{"compound": "Ti3Mo3PtAl", "space_group": "R3", "method": "DFT-LDA", "mean atomic volume [Å³ per atom]": 15}
{"compound": "YPd", "space_group": "Cmcm", "method": "DFT (r2SCAN)", "mean atomic volume [Å³ per atom]": 22}
{"compound": "Y2PdAg", "space_group": "Amm2", "method": "hybrid DFT (HSE06)", "mean atomic volume [Å³ per atom]": 24}
{"compound": "silicon(IV) selenide", "space_group": "I-42d", "method": "PET-OMAD-S (machine-learned potential)", "mean atomic volume [Å³ per atom]": 25, "expt.": "SiSe2 (Ibam): volume 28.28 Å³/atom (diffraction)"}